Computed values

SevenNet-0 (machine-learned potential) predicts that IrCe2Ge in #11 has a volume of 23.8 Å³ per atom.

PET-OMAD-S (machine-learned potential) gives Zn2CdMgS4 in #160 a volume of 21.4 Å³ per atom.

rev-vdW-DF2 predicts that Sn2SeTe in #31 has a volume of 29.7 Å³ per atom.

PET-OMAD-S (machine-learned potential) gives CuGe2P3 in Imm2 a volume of 19.0 Å³ per atom.

PET-OMAD-S+D3(BJ) (machine-learned potential) gives C10H6Cl2N2S2 in #2 (at 2 gigapascals) a volume of 10.6 Å³ per atom. Experiment gives C10H6Cl2N2S2 (P-1) at ambient pressure a volume of 12.72 Å³/atom (153 K, diffraction).

OFR2 gives Re3Si in #223 a volume of 14.1 Å³ per atom.

rev-vdW-DF2 predicts that Pt3Sn2SSe9 in #8 has a volume of 22.5 Å³ per atom.

r²SCAN+D3(BJ) gives CaTiH5 in Imma a volume of 11.0 Å³ per atom.

DFT-PBEsol gives RhLaSi2 in #63 a volume of 18.8 Å³ per atom.

SevenNet-l3i5 (machine-learned potential) predicts that MnFe6 in C2/m (remark: not the ground state) has a volume of 10.8 Å³ per atom.

DFT-PBEsol gives TaW2 in Cmmm a volume of 16.2 Å³ per atom.

AM05 gives SnZrHf2O8 in #111 a volume of 11.0 Å³ per atom.

DFT-r2SCAN gives In5Cu2Ag in #8 (-0.8% (001) biaxial strain) a volume of 20.6 Å³ per atom.

DFT-PBEsol predicts that AsS2 in #164 has a volume of 19.9 Å³ per atom.

DFT-r2SCAN gives La2ScAlO6 in I4/m a volume of 12.0 Å³ per atom.

DFT-PBEsol gives PtPd3CoAl5 in #25 a volume of 13.6 Å³ per atom.

r²SCAN+D3(BJ) gives In3Se4 in #166 (at 2 gigapascals) a volume of 24.1 Å³ per atom.

DFT-PBEsol gives AuAgCl6 in P312 (+2.25% biaxial strain in the (0001) plane) a volume of 23.2 Å³ per atom.

PET-MAD-S 1.6+D3(BJ) (machine-learned potential) predicts that PS3F in #7 (+2.4% (100) biaxial strain) has a volume of 23.6 Å³ per atom.

MACE-MPA-0 (machine-learned potential) predicts that Ru4InCo in #6 has a volume of 14.5 Å³ per atom.

AM05 gives BaTiBi2 in Cmcm a volume of 33.0 Å³ per atom.

DFT-PBEsol gives scheelite-type barium tungstate in #88 a volume of 16.5 Å³ per atom.

Stillinger-Weber (force field) predicts that HgZn4S3Se2 in Imm2 has a volume of 22.1 Å³ per atom.

rev-vdW-DF2 predicts that Sn3SeTe2 in P-3m1 has a volume of 30.6 Å³ per atom.